Simulation summary

YPd9Ag2 (P4/mmm) by r²SCAN => intensity reflection coefficient at 450 nm 53 %, intensity reflection coefficient at 550 nm 56 %, intensity reflection coefficient at 633 nm 62 %, intensity reflection coefficient at 650 nm 63 %
YSbO2S (P2_1/m) by r²SCAN => Vzz(S) -1.28 ×10²¹ V/m², (Vxx − Vyy)/Vzz at the S site 0.48, abs(CQ) for S 2.15 MHz, highest S NQR frequency 1.12 MHz
C3H12GaP (P2_1/m) by r2SCAN+rVV10 => mean atomic volume 9.8 Å3/atom; vs observed: volume = 10.32 Å³/atom (150 K, diffraction)
N2H4·H2O (P3_121) by r2SCAN+rVV10 => electron band mass 1.20 m_0
Sr4ZnAl3 (Pmm2) by r²SCAN => Bader partial charge averaged over Sr sites 1.27 e, Bader partial charge averaged over Zn sites -1.70 e, Bader partial charge averaged over Al sites -1.13 e
Ni2Ga (C2/m) by r²SCAN => interband imaginary permittivity ε″ at 0.5 eV 46, interband imaginary permittivity ε″ at 0.75 eV 41, interband imaginary permittivity ε″ at 1 eV 39, interband imaginary permittivity ε″ at 1.25 eV 39, interband imaginary permittivity ε″ at 1.5 eV 30, interband imaginary permittivity ε″ at 2 eV 17
Sc12Ni6Ga (Im-3) by r²SCAN => Ga 4p orbital occupancy per atom 3.1, normalized first moment of the occupied Ga 4p projected density of states about EF -1.71 eV
Pd5Cu6Zn (Immm) by r²SCAN => DOS at the Fermi level 0.31 per eV per atom
YTi4Rh5 (P4/mmm) by r²SCAN => stiffness coefficient c11 199 GPa, stiffness coefficient c12 177 GPa, stiffness coefficient c13 126 GPa, stiffness coefficient c33 307 GPa, stiffness coefficient c44 48.5 GPa, stiffness coefficient c66 56.2 GPa
Ba2Pd4ZnSn3 (P-4m2) by r²SCAN => density of states at the Fermi energy including spin-orbit interaction 0.53 per eV per atom
TiNbMnFe (P4mm) by r²SCAN => Fe 3d orbital occupancy per atom 6.9, normalized first moment of the occupied Fe 3d projected density of states about EF -1.88 eV
InW3O9 (P6mm) by r2SCAN+U => Bader volume averaged over In sites 29.4 Å^3, Bader volume averaged over W sites 8.8 Å^3, Bader volume averaged over O sites 13.9 Å^3
C4H2N3O4Rb (P2_1/c) by r2SCAN+rVV10 => energy above hull (E_hull) 175 meV/atom, cohesion energy 5.18 eV atom⁻¹, density 2.56 g/cm^3
Tl2AgAlF6 (Fm-3m) by r²SCAN => electron density-of-states effective mass 1.3 m_0, conduction band effective density of states Nc at room temperature 3.6e+19 cm⁻³, spacing of the two lowest CBs 1.30 eV, hole effective mass mp* 11 m_0, hole DOS effective mass 26 m_0, hole effective density of states (Nv) at room temperature 3.4e+21 cm⁻³
Nb4Ru (C2/m) by r²SCAN => mean atomic volume 17.0 Å3/atom
Ba5Bi2Sb (Pbam) by r2SCAN+rVV10 => net spin magnetic moment including spin–orbit interaction 0.94 μB per formula unit